Simulation summary

Task: estimate the DFT-LDA result for Sc substituting for Sn in Ba2SnTiO6 (Fm-3m) (1 in 4) (remark: doubtful: it includes the strain energy of another functional's geometry).
Answer: substitution energy -3.77 eV

Task: estimate the GFN1-xTB (tight binding) result for triclinic InGa₂Al₃As₄P₂ (P1, no. 1).
Answer: shear modulus (Hill average) 24.10 GPa, Young's modulus (Hill average) 62.99 GPa, highest zone-centre vibration of the computed cell 414.9 cm⁻¹, Poisson's ratio (Hill average) 0.307, Vickers hardness (empirical estimate) 3.639 GPa and longitudinal speed of sound in a polycrystal 4.513 km/s

Q: What does HSE06@PBE give for a nanosheet of gamma-indium(II) selenide (R3m, no. 160) (3-layer stack)?
A: The calculated band gap is 1.45 eV.
In the lab, InSe (gamma, layered, R3m) shows an optical gap of 1.9 eV (few layers, 2 layers, photoluminescence).

Task: estimate the DFT (PBEsol) result for a (112̄0)-oriented surface of trigonal PdNiAgIn₂ intermetallic (P3m1, no. 156) (6.5 Å slab) (remark: doubtful).
Answer: density of states within about 0.2 eV of the Fermi level 0.557 states/eV per atom